First-principles data

Within LDA, HfIr2NiSi4 (space group Pm) is found to have a density of states within about 0.2 eV of the Fermi level of 0.487 states/eV per atom. Within PBE, L12 FePt3 (remark: not the ground state) is found to have a density of states within about 0.2 eV of the Fermi level of 1.087 states/eV per atom, a mean Fermi velocity of 3.277 10⁵ m/s, a spin polarisation near the Fermi level of -36.08 % and a largest spin moment on one atom of 3.265 μB. When it is measured, the ordered moment is 3.3 μB (for Fe, neutron diffraction). Within PW91, hexagonal MnMoN2 (space group P-6m2) (remark: not the ground state) is found to have a density of states within about 0.2 eV of the Fermi level of 0.570 states/eV per atom, a mean Fermi velocity of 1.632 10⁵ m/s, a spin polarisation near the Fermi level of 47.44 % and a largest spin moment on one atom of 2.844 μB. Within rev-vdW-DF2, rhombohedral CrMnCl6 (space group R3) is found to have a density of states within about 0.2 eV of the Fermi level of 0.668 states/eV per atom, a spin polarisation near the Fermi level of 99.98 % and a largest spin moment on one atom of 3.591 μB. orthorhombic TaPt3 (space group Pmmn) (-2% equibiaxial strain in (001)) was studied in PBEsol, where its density of states within about 0.2 eV of the Fermi level equals 0.557 states/eV per atom, its energy relative to the unstrained cell equals 20.05 meV/atom and its mean in-plane stress, positive in tension equals -10.63 GPa. tetragonal ordered Nb0.4Ta0.6 (space group I4/mmm) (at the lattice parameters of Nb2W3) was studied in r2SCAN, where its density of states within about 0.2 eV of the Fermi level equals 1.227 states/eV per atom. orthorhombic In2GaTe2Se (space group Immm) (-3% uniaxial strain parallel to [010]) was studied in r2SCAN, where its density of states within about 0.2 eV of the Fermi level equals 0.397 states/eV per atom, its energy relative to the unstrained cell equals 6.484 meV/atom and its uniaxial stress, positive in tension equals -2.693 GPa. WC-type ZrTe (-0.75% equibiaxial strain in (0001)) was studied in PBE (remark: doubtful), where its density of states within about 0.2 eV of the Fermi level equals 0.149 states/eV per atom. Ga3PSb2 (space group P3m1) (on the lattice of In3PSb2) was studied in PBE, where its density of states within about 0.2 eV of the Fermi level equals 0.115 states/eV per atom. Within rSCAN, hexagonal TiCrP (space group P-62m) is found to have a density of states within about 0.2 eV of the Fermi level of 0.495 states/eV per atom. tetragonal CuSn3O4 (space group P4mm) (+3% equibiaxial strain in (001)) was studied in vdW-DF-cx, where its density of states within about 0.2 eV of the Fermi level equals 0.274 states/eV per atom, its energy relative to the unstrained cell equals 16.57 meV/atom and its mean in-plane stress, positive in tension equals 5.122 GPa. Within PBE, awaruite (Ni3Fe) is found to have a density of states within about 0.2 eV of the Fermi level of 0.698 states/eV per atom, a spin polarisation near the Fermi level of -59.05 % and a largest spin moment on one atom of 2.817 μB. When it is measured, the ordered moment is 2.97 μB (Cu3Au type (L1_2), for Fe, 298 K, neutron diffraction and magnetization). tetragonal TaWC2 (space group P4/mmm) (under biaxial strain of +1.5% in the (001) plane, other dimensions fixed) was studied in PBEsol, where its density of states within about 0.2 eV of the Fermi level equals 0.408 states/eV per atom, its mean Fermi velocity equals 8.171 10⁵ m/s and its mean in-plane stress, positive in tension equals 13.33 GPa. Within PBE, trigonal CoAgSn2 (space group P-3m1) is found to have a density of states within about 0.2 eV of the Fermi level of 0.637 states/eV per atom, a mean Fermi velocity of 5.432 10⁵ m/s, a shear modulus (Hill average) of 31.63 GPa, a Young's modulus (Hill average) of 83.64 GPa, an elastic constant C11 of 113.9 GPa and an elastic constant C12 of 60.95 GPa. hexagonal Ti4CoAlN2 (space group P-6m2) was studied in LAK, where its density of states within about 0.2 eV of the Fermi level equals 0.747 states/eV per atom. tetragonal BaFe2As2 (space group I4/mmm) was studied in optB88-vdW, where its density of states within about 0.2 eV of the Fermi level equals 0.610 states/eV per atom. AuInSe2 (space group P3m1) was studied in PBEsol, where its density of states within about 0.2 eV of the Fermi level equals 0.192 states/eV per atom and its mean Fermi velocity equals 3.071 10⁵ m/s. Within PBEsol, orthorhombic W2O3Te3 (space group Cmm2) (under 4 GPa) (remark: doubtful) is found to have a density of states within about 0.2 eV of the Fermi level of 0.135 states/eV per atom. Within PBE, hexagonal PdMnSi (space group P-62m) is found to have a density of states within about 0.2 eV of the Fermi level of 0.686 states/eV per atom, a spin polarisation near the Fermi level of -25.26 % and a largest spin moment on one atom of 2.466 μB. Within PBE, monoclinic Ge3C (space group Cm) is found to have a density of states within about 0.2 eV of the Fermi level of 0.106 states/eV per atom. MnIrB2P2 (space group P1) was studied in optB88-vdW (remark: doubtful), where its density of states within about 0.2 eV of the Fermi level equals 0.186 states/eV per atom. Within PW91, tetragonal Ge2Si (space group I4/mmm) is found to have a density of states within about 0.2 eV of the Fermi level of 0.446 states/eV per atom, a mean Fermi velocity of 10.94 10⁵ m/s and an energy relative to the Pm structure of 413.4 meV/atom. cubic MnCoNiPb (space group F-43m) (at the lattice parameters of MnCoNiSn) was studied in PBEsol, where its density of states within about 0.2 eV of the Fermi level equals 0.895 states/eV per atom, its mean Fermi velocity equals 3.151 10⁵ m/s, its spin polarisation near the Fermi level equals -44.94 % and its largest spin moment on one atom equals 3.370 μB. Within r2SCAN, Ta2AsP (space group Imm2) is found to have a density of states within about 0.2 eV of the Fermi level of 0.127 states/eV per atom. orthorhombic TaWCN (space group Pmn21) was studied in r2SCAN, where its density of states within about 0.2 eV of the Fermi level equals 0.074 states/eV per atom. delta-WN (space group P-6m2) (+0.8% uniaxial strain parallel to [1-100]) was studied in PBEsol, where its density of states within about 0.2 eV of the Fermi level equals 0.517 states/eV per atom and its mean Fermi velocity equals 7.001 10⁵ m/s. Within RPBE, CrTiHfN3 (space group P3m1) is found to have a density of states within about 0.2 eV of the Fermi level of 0.396 states/eV per atom, a spin polarisation near the Fermi level of 4.19 % and a largest spin moment on one atom of 1.942 μB. Within r²SCAN+rVV10, Ge2InSbTe5 (space group P3m1) (+0.8% uniaxial strain along [1-100]) is found to have a density of states within about 0.2 eV of the Fermi level of 0.273 states/eV per atom, an energy relative to the unstrained cell of 0.265 meV/atom and a uniaxial stress, positive in tension of 0.410 GPa. Within PBEsol, tetragonal BaZrAg2Sb4 (space group P4mm) is found to have a density of states within about 0.2 eV of the Fermi level of 0.398 states/eV per atom. Within r2SCAN, NiCu7 (space group C2/m) is found to have a density of states within about 0.2 eV of the Fermi level of 0.362 states/eV per atom. trigonal ordered Ge1.5Si0.5C (space group P3m1) (under 1 GPa) was studied in TPSS, where its density of states within about 0.2 eV of the Fermi level equals 0.281 states/eV per atom. tetragonal FeCo2PtNi4 (space group P-4m2) was studied in LDA (VWN), where its density of states within about 0.2 eV of the Fermi level equals 1.111 states/eV per atom, its spin polarisation near the Fermi level equals -57.32 % and its largest spin moment on one atom equals 2.635 μB.